cubic CdF2, at 9 GPa by PET-OMAD-S+D3(BJ) (machine-learned potential) → orientation-averaged phonon thermal conductivity at 300 K 9.255 W m⁻¹ K⁻¹, average lattice thermal conductivity of the isotopically pure crystal at 300 K 9.322 W m⁻¹ K⁻¹; vs experiment: CdF2 (Fm-3m) at ambient pressure: thermal conductivity = 4.3 W/(m K) (300 K)
spinel Mg2GeO4 by r²SCAN → CBM effective mass 0.34 m0
MgZnO2 [P3m1], +1.5% biaxial strain in the (0001) plane by PBEsol → Voigt–Reuss–Hill shear modulus 41.15 GPa, VRH-averaged elastic modulus E 111.0 GPa, elastic tensor component C11 193.2 GPa, elastic tensor component C12 107.7 GPa, elastic tensor component C13 98.17 GPa
CaMg2Sb2 [No. 164], -1.5% biaxial strain in the (0001) plane by PBEsol+D3(BJ) → CBM effective mass 0.30 m0
delta′-NbN [P63/mmc], -1% biaxial strain in the (0001) plane by r²SCAN → resistivity ρ at 300 K 17.9 micro-ohm cm; vs experiment: unstrained NbN (cubic, Fm-3m): resistivity = 58 μΩ cm
ordered Mg0.5Zn0.5Te [No. 115] by HSE06 → theoretical min. direct gap 2.501 eV
YB6 [Pm-3m] by SCAN → density of states N(E) averaged over approximately E_F ± 0.2 eV 0.116 states/eV per atom
half-Heusler HfPtGe [No. 216], +2.4% uniaxial strain along [001] by AM05 → CBM effective mass 1.05 m0